Calculated properties

β-Si3N4 in P63/m, (0001) surface, 7.3 Å film / r²SCAN+D4 / CBM depth below vacuum 3.5 eV [experimental value: Si3N4 (amorphous): electron affinity 2.1 eV]
β-molybdenum(IV) telluride, As-for-Te substitution (site 2 of 4), dopant: As, 6.25% / r²SCAN+D3(BJ) / lattice parameter a 6.336 Å / unit cell dimension b 3.495 Å / c-axis length 13.74 Å / average distance from the dopant site to its 3 nearest neighbors 2.566 Å / volume change per atom -1.342 %
Cu2O in Pn-3m, (111) surface, 9.7 Å film / DFT-LDA / IP 5.1 eV [experimental value: ionisation energy 5.78 eV ((111) face, 90 K, 6 eV laser photoemission)]
orthorhombic CoRh in #59, (1 0 0)-oriented surface, thickness t = 6.5 Å / optB88-vdW / calculated band gap 0.0 eV
Ni3Al4 in C2/m / MEAM (force field) (remark: doubtful: it relaxed to a cell whose proportions differ from the given one's by over 8%) / arithmetic mean of the Voigt and Reuss shear moduli 64.30 GPa / Young's modulus E in the Hill approximation 167.6 GPa
Ta2AsP in Imm2, (010) surface, 6.8 Å film / SevenNet-0 (machine-learned potential) / surface energy 1.8 J/m2
trigonal Hf2CN in #164, (10-10)-oriented surface, thickness t = 10.9 Å / r2SCAN meta-GGA (remark: doubtful: it includes the strain energy of another functional's geometry) / surface energy 2.7 J/m2
tetragonal MnZrBa2O6 in #123 / DFT (PBE) (remark: not the ground state) / average DOS within approximately ±0.4 eV of the Fermi level 0.111 states/eV per atom / spin polarization near the Fermi level 78.71 % / max. Γ phonon freq. (computed cell) 699.1 cm-1 / largest on-site spin moment 2.465 Bohr magnetons
rhombohedral Zn3Mg4O7 in #166 / MACE-MPA-0 (machine-learned potential) / bulk modulus B0 162 GPa
TaW in Cmmm, (010) surface, 13.8 Å film / DFT (PBE) / surface energy 2.7 J/m2
SnMn3, (0001) thin film, thickness of about 8 Å, with substitution of the outermost Mn by Ti / vdW-DF-C09 (remark: doubtful) / average DOS within approximately ±0.2 eV of the Fermi level 0.978 states/eV per atom / spin polarization near the Fermi level -1.10 % / largest on-site spin moment 1.782 Bohr magnetons
MgZnO2 in P3m1, neutral Mg vacancy (site 3 of 3), 48-atom cell / DFT (PBEsol) (remark: doubtful: the moment doesn't fit the electron count, so bands are partly filled on this k-mesh) / cell spin magnetic moment 1.766 Bohr magnetons / largest on-site spin moment 0.372 Bohr magnetons
tetragonal silicon dioxide in #82, (1 1 0)-oriented surface, thickness t = 6.3 Å / DFT-LDA / calculated band gap 3.3 eV [experimental value: bulk SiO2 (phase not stated): band gap 9.0 eV (indirect)]
CaCu5-type Cu5La in #191 / PET-OMat-S (machine-learned potential) / E_form -0.2 eV atom⁻¹ [experimental value: formation enthalpy -75.7 kJ/mol, or -0.131 eV/atom (298 K)]
rhombohedral lithium hexafluorophosphate in #148, Sb-for-P substitution, 1 out of 4 / DFT (PBEsol) (remark: doubtful: two programs disagree under PBEsol) / energy of substitution 2.0 eV
monoclinic SnGe3Se3Te in #6, neutral vacancy on the Sn sublattice, relative to the pure elements, supercell of 32 atoms / DFT-LDA / formation energy 1.3 eV